First-principles data

With HSE06, we obtain for KZn2RhSe4 (space group P-3m1) a theoretical least direct gap of 2.34 eV, a theoretical band gap with spin-orbit coupling of 1.91 eV, a density of 5.33 g/cm³ and an energy above competing phases of 13 meV/atom.
With HSE06, we obtain for Zn4GaAl5S12 (space group P1) a theoretical least direct gap of 4.02 eV, a theoretical band gap with spin-orbit coupling of 3.98 eV, a density of 2.94 g/cm³ and an energy above competing phases of 49 meV/atom.
With HSE06+D3, we obtain for Bi2CuB2O7 (space group P-421m) a theoretical least direct gap of 2.83 eV, a density of 7.58 g/cm³ and an energy above competing phases of 50 meV/atom.
Calculations on BaAgTeF (space group P4/nmm) with HSE06 yield a theoretical least direct gap of 2.52 eV.
Calculations on cubic ZnIn2S4 (space group Fd-3m) with HSE06 yield a theoretical least direct gap of 2.56 eV. In the lab, ZnIn2S4 (hexagonal, P63mc) shows a band gap of 2.4 eV (powder, UV-vis diffuse reflectance).
Calculations on Ca4SiTe2 (space group Cc) with HSE06 yield a theoretical least direct gap of 1.67 eV and a theoretical band gap with spin-orbit coupling of 1.37 eV.
Calculations on CsF (space group P63/mmc) with r²SCAN yield a theoretical least direct gap of 6.33 eV.
With HSE06, we obtain for stannous oxide (space group Cmcm) a theoretical least direct gap of 2.14 eV and a theoretical band gap with spin-orbit coupling of 1.82 eV. In the lab, SnO (P4/nmm) shows a smallest direct gap of 2.27 eV and a band gap of 0.7 eV (indirect, approximate).
With HSE06, we obtain for SrTe2O7 (space group P2/c) a theoretical least direct gap of 3.53 eV.
With HSE06, we obtain for Mg3Co2Sc2O8 (space group Fmmm) a theoretical least direct gap of 4.08 eV and a density of 4.41 g/cm³.
With r²SCAN, we obtain for MgGa2SiN4 (space group I-42m) a theoretical least direct gap of 3.53 eV.
With HSE06+D3, we obtain for BaSrCuScO3Se (space group P4/nmm) a theoretical least direct gap of 2.95 eV and a density of 5.91 g/cm³.
With HSE06, we obtain for Ta4Mo2Re2O23 (space group R32) a theoretical least direct gap of 2.42 eV.
Calculations on TlCO3 (space group R-3) with HSE06 yield a theoretical least direct gap of 3.90 eV and a theoretical band gap with spin-orbit coupling of 2.98 eV.
With HSE06, we obtain for (NH4)2Cd(NH3)2(C2O4)Cl2 (space group P-1) a theoretical least direct gap of 5.01 eV and a theoretical band gap with spin-orbit coupling of 4.98 eV.
Calculations on TbEr3Br6 (space group P2/m) with HSE06 (remark: 4f levels left out) yield a theoretical least direct gap of 1.31 eV.
Calculations on rubidium metaphosphate (space group Cmcm) with HSE06 yield a theoretical least direct gap of 6.48 eV.
With HSE06, we obtain for RbKLi2O2 (space group C2/m) a theoretical least direct gap of 4.10 eV.
Calculations on RbHgI3 (space group P21/c) with HSE06 yield a theoretical least direct gap of 3.08 eV.
Calculations on Ag2CdGeS4 (space group Pna21) with HSE06 yield a theoretical least direct gap of 2.02 eV, a theoretical band gap with spin-orbit coupling of 2.01 eV, a density of 4.71 g/cm³ and an energy above competing phases of -16 meV/atom. In the lab, Ag2CdGeS4 (Pna21) shows a band gap of 2.32 eV (orthorhombic, Pna2_1) and a density of 4.827 g/cm³ (orthorhombic, Pna2_1, X-ray density).
Calculations on Be4WN4 (space group P3m1) with HSE06 yield a theoretical least direct gap of 1.27 eV and a theoretical band gap with spin-orbit coupling of 1.14 eV.
With HSE06, we obtain for K2ZnZrSeS3 (space group Cm) a theoretical least direct gap of 1.30 eV and a theoretical band gap with spin-orbit coupling of 1.29 eV.
With HSE06, we obtain for Tl2Ti2O5 (space group C2/m) a theoretical least direct gap of 3.35 eV and a theoretical band gap with spin-orbit coupling of 3.19 eV.
Calculations on LaY2TaO7 (space group Cmcm) with HSE06 yield a theoretical least direct gap of 5.39 eV, a density of 6.75 g/cm³ and an energy above competing phases of 14 meV/atom.
With HSE06, we obtain for LiMgInTe3 (space group Cc) a theoretical least direct gap of 2.53 eV and a theoretical band gap with spin-orbit coupling of 2.19 eV.
With HSE06, we obtain for KBa5SiAsO2 (space group Pmc21) a theoretical least direct gap of 0.58 eV and a theoretical band gap with spin-orbit coupling of 0.58 eV.
With r²SCAN, we obtain for LiMg2RhF8 (space group P-421m) a theoretical least direct gap of 2.60 eV.
With HSE06, we obtain for CaAs2O6 (space group P-31m) a theoretical least direct gap of 5.97 eV.
Calculations on AlSbTeO6 (space group P312) with HSE06 yield a theoretical least direct gap of 2.99 eV.
Calculations on Ga2WN4 (space group Fd-3m) with HSE06 yield a theoretical least direct gap of 3.16 eV.
Calculations on TlAgZn2Se4 (space group I-42m) with r²SCANh yield a theoretical least direct gap of 0.92 eV, a theoretical band gap with spin-orbit coupling of 0.83 eV, a density of 6.14 g/cm³ and an energy above competing phases of 20 meV/atom.
Calculations on K3BiO (space group C2/m) with HSE06 yield a theoretical least direct gap of 1.03 eV.